Simulation summary

DFT (PBEsol) predicts that the scandium indium gallium oxide Sc2InGaO6 (R3) (-3.6% biaxial strain in the (0001) plane) has a lattice parameter along the a axis of 5.098 Å, a c of 14.67 Å, a density of 5.588 g/cm^3, a ⟨dNN⟩ of 1.988 Å, a shortest O nearest-neighbour distance of 1.936 Å and a longest O–neighbour distance in the first coordination sphere of 2.262 Å. DFT (PBEsol) predicts that Fe2Co3Ni3 (P-4m2) has a lattice parameter along the a axis of 3.505 Å, a c of 6.896 Å, a density of 9.106 g/cm^3 and a ⟨dNN⟩ of 2.451 Å. DFT (PBE) predicts that NbMoN2 (P63/mmc) has a lattice parameter along the a axis of 2.889 Å, a c of 11.58 Å, a density of 8.603 g/cm^3, a ⟨dNN⟩ of 2.182 Å, a shortest Mo nearest-neighbour distance of 2.155 Å and a longest Mo–neighbour distance in the first coordination sphere of 2.155 Å. DFT (PBE) gives Fe3Si (triiron silicide) (Fm-3m) (at 5 GPa) a lattice parameter along the a axis of 5.559 Å, a density of 7.562 g/cm^3, a ⟨dNN⟩ of 2.407 Å, a shortest Si nearest-neighbour distance of 2.407 Å, a longest Si–neighbour distance in the first coordination sphere of 2.407 Å and a relative volume change of -2.155 %. In experiments on Fe3Si (D0_3, Fm-3m) at ambient pressure, a = 5.653 Å. In experiments on Fe3Si (Fm-3m) at ambient pressure, the density is 7.24 g/cm³ (X-ray). DFT (PBE) gives Ga3P2As (F222) a lattice parameter along the a axis of 5.581 Å, a length of lattice vector b of 5.583 Å, a c of 16.76 Å, a density of 4.401 g/cm^3 and a ⟨dNN⟩ of 2.408 Å. DFT (PBEsol) gives delafossite ScCuO2 (R-3m) (+1.2% uniaxial strain along [0001]) a lattice parameter along the a axis of 3.193 Å, a c of 17.19 Å, a density of 4.612 g/cm^3, a ⟨dNN⟩ of 1.901 Å, a shortest Sc nearest-neighbour distance of 2.114 Å and a longest Sc–neighbour distance in the first coordination sphere of 2.114 Å. As measured, unstrained ScCuO2 (3-layer polytype, R-3m) has a = 3.216, c = 17.089 Å (diffraction). DFT (PBE) predicts that AgAl intermetallic (P-6m2) (+2.4% uniaxial strain along [0001]) has a lattice parameter along the a axis of 2.958 Å, a c of 4.514 Å, a density of 6.547 g/cm^3, a ⟨dNN⟩ of 2.830 Å, a shortest Ag nearest-neighbour distance of 2.830 Å and a longest Ag–neighbour distance in the first coordination sphere of 2.958 Å. DFT (PBE) gives CdInAlO4 (R3m) a lattice parameter along the a axis of 3.362 Å, a c of 27.27 Å, a density of 5.940 g/cm^3, a ⟨dNN⟩ of 2.018 Å, a shortest O nearest-neighbour distance of 1.857 Å and a longest O–neighbour distance in the first coordination sphere of 2.238 Å. DFT (PBE) predicts that La6PbSn intermetallic (P4/mmm) has a lattice parameter along the a axis of 5.067 Å, a c of 10.15 Å, a density of 7.386 g/cm^3 and a ⟨dNN⟩ of 3.567 Å. DFT (PBE) predicts that the cobalt platinum nickel silicide CoPt4Ni3Si8 (Pm) (+2.4% uniaxial strain along [001]) has a lattice parameter along the a axis of 5.371 Å, a length of lattice vector b of 3.434 Å, a c of 12.01 Å, a density of 9.298 g/cm^3, a ⟨dNN⟩ of 2.355 Å and a shortest Ni nearest-neighbour distance of 2.261 Å. DFT (PBE) predicts that Ga5P2As2Sb (R3m) (-1.6% biaxial strain in the (10-10) plane) has a lattice parameter along the a axis of 4.078 Å, a c of 49.06 Å, a density of 4.876 g/cm^3, a ⟨dNN⟩ of 2.424 Å, a shortest Sb nearest-neighbour distance of 2.563 Å and a longest Sb–neighbour distance in the first coordination sphere of 2.650 Å. DFT (PBEsol) gives ordered Hf0.5Ti0.5S2 (Pc) a lattice parameter along the a axis of 5.883 Å, a length of lattice vector b of 6.185 Å, a c of 5.933 Å, a density of 5.455 g/cm^3, a ⟨dNN⟩ of 2.432 Å and a β (conventional cell) of 90.87 °. DFT (PBEsol) gives HfZr2Ti2N5 (R-3m) (-1.6% biaxial strain in the (0001) plane) a lattice parameter along the a axis of 3.078 Å, a c of 38.50 Å, a density of 8.304 g/cm^3, a ⟨dNN⟩ of 2.172 Å, a shortest Hf nearest-neighbour distance of 2.204 Å and a longest Hf–neighbour distance in the first coordination sphere of 2.204 Å. DFT (PBE) predicts that AgSbTi2O6 (R3) (-0.75% biaxial strain in the (0001) plane) has a lattice parameter along the a axis of 5.170 Å, a c of 17.60 Å, a density of 5.152 g/cm^3, a ⟨dNN⟩ of 1.982 Å, a shortest O nearest-neighbour distance of 1.863 Å and a longest O–neighbour distance in the first coordination sphere of 2.118 Å. DFT (PBEsol) predicts that Au9InSn2 intermetallic (P2) has a lattice parameter along the a axis of 5.655 Å, a length of lattice vector b of 5.154 Å, a c of 7.564 Å, a density of 16.07 g/cm^3, a ⟨dNN⟩ of 2.855 Å and a β (conventional cell) of 95.18 °. PBE+U predicts that the lanthanum bismuth vanadium oxide LaBiV2O7 (Imma) has a lattice parameter along the a axis of 7.275 Å, a length of lattice vector b of 7.437 Å and a c of 10.39 Å. r2SCAN meta-GGA predicts that orthorhombic ZnSiN2 (Pna21) (at 5 GPa) has a lattice parameter along the a axis of 5.198 Å, a length of lattice vector b of 6.209 Å, a c of 4.990 Å, a density of 5.009 g/cm^3, a ⟨dNN⟩ of 1.801 Å and a shortest Zn nearest-neighbour distance of 2.013 Å. As measured, ZnSiN2 (Pna21) has a = 5.246, b = 6.28, c = 5.022 Å (powder XRD, on the paper's own axes). DFT (PBEsol) predicts that wurtzite manganese mononitride (+1% biaxial strain in the (0001) plane) has a lattice parameter along the a axis of 2.943 Å, a c of 5.115 Å, a density of 5.970 g/cm^3, a ⟨dNN⟩ of 1.831 Å, a shortest Mn nearest-neighbour distance of 1.831 Å and a longest Mn–neighbour distance in the first coordination sphere of 1.848 Å. DFT (PBEsol) gives InGa2As2Sb (Imm2) (+2% biaxial strain in the (001) plane) a lattice parameter along the a axis of 4.274 Å, a length of lattice vector b of 12.91 Å, a c of 5.826 Å, a density of 5.431 g/cm^3, a ⟨dNN⟩ of 2.531 Å and a shortest Sb nearest-neighbour distance of 2.659 Å. DFT (PBE) gives delafossite copper indium oxide (+0.75% biaxial strain in the (0001) plane) a lattice parameter along the a axis of 3.385 Å, a c of 17.39 Å, a density of 6.074 g/cm^3, a ⟨dNN⟩ of 1.938 Å, a shortest O nearest-neighbour distance of 1.844 Å and a longest O–neighbour distance in the first coordination sphere of 1.844 Å. Measurements on unstrained CuInO2 (delafossite, R-3m) find a = 3.292, c = 17.388 Å. DFT (PBE) gives CoAg intermetallic (Cmmm) a lattice parameter along the a axis of 2.815 Å, a length of lattice vector b of 4.524 Å, a c of 4.631 Å, a density of 9.394 g/cm^3, a ⟨dNN⟩ of 2.664 Å and a minimum Ag–neighbor distance d_min of 2.664 Å. r2SCAN meta-GGA gives YInSi2O7 (C2) a lattice parameter along the a axis of 6.776 Å, a length of lattice vector b of 8.780 Å, a c of 4.712 Å, a density of 4.498 g/cm^3, a ⟨dNN⟩ of 1.730 Å and a β (conventional cell) of 101.6 °. PBE+U gives RbMn2VO7 (P2/c) a lattice parameter along the a axis of 7.915 Å, a length of lattice vector b of 5.056 Å, a c of 7.102 Å and a β (conventional cell) of 102.6 °. DFT (PBE) gives the praseodymium iron cobalt germanide PrFe2Co2Ge2 (Pnnm) a lattice parameter along the a axis of 6.758 Å, a length of lattice vector b of 7.863 Å and a c of 4.034 Å. PBE+D3(BJ) predicts that Al2SbBr (Cm) has a lattice parameter along the a axis of 16.27 Å, a length of lattice vector b of 4.241 Å, a c of 10.17 Å, a density of 3.822 g/cm^3, a ⟨dNN⟩ of 2.583 Å and a β (conventional cell) of 108.3 °. DFT (PBE) predicts that a 2D sheet of GaSe (gallium(II) selenide) has a lattice parameter along the a axis of 3.820 Å, a ⟨dNN⟩ of 2.489 Å and a z_max − z_min of the atomic positions of 4.837 Å. DFT (PBEsol) gives ordered AlAs0.75Sb0.25 (P3m1) a lattice parameter along the a axis of 4.092 Å, a c of 13.48 Å, a density of 3.861 g/cm^3 and a ⟨dNN⟩ of 2.487 Å. PBE+U gives CaTa2V2O11 (R-3m) a lattice parameter along the a axis of 5.629 Å and a c of 26.02 Å. DFT (PBEsol) gives CoCu intermetallic (Pmm2) (+1.5% biaxial strain in the (001) plane) a lattice parameter along the a axis of 2.510 Å, a length of lattice vector b of 3.605 Å, a c of 7.386 Å, a density of 9.130 g/cm^3, a ⟨dNN⟩ of 2.427 Å and a shortest Cu nearest-neighbour distance of 2.410 Å. DFT (PBE) predicts that the lithium scandium cobalt hydride LiScCoH5 (P4/nmm) (+3% biaxial strain in the (001) plane) has a lattice parameter along the a axis of 4.647 Å, a c of 6.501 Å, a density of 2.741 g/cm^3, a ⟨dNN⟩ of 1.736 Å, a shortest Co nearest-neighbour distance of 1.559 Å and a longest Co–neighbour distance in the first coordination sphere of 1.576 Å. DFT (PBE) predicts that the hafnium cobalt silicide HfCoSi (F-43m) has a lattice parameter along the a axis of 5.783 Å, a density of 9.119 g/cm^3 and a ⟨dNN⟩ of 2.504 Å. DFT (PBE) predicts that BaCa2PAs (P4mm) has a lattice parameter along the a axis of 5.041 Å, a c of 7.224 Å, a density of 2.925 g/cm^3 and a ⟨dNN⟩ of 2.876 Å.